AlN in F-43m | HSEsol | cell volume per atom 10.3 A^3/atom [experiment: AlN (P63mc): volume = 10.43 Å³/atom (diffraction)]